chalcopyrite CdGeP₂ (I4̄2d, tetragonal) | DSH | calculated width of the largest electronic gap close to EF 1.692 eV | calculated energy gap between occupied and unoccupied states 1.692 eV; vs experimental value: band gap 1.72 eV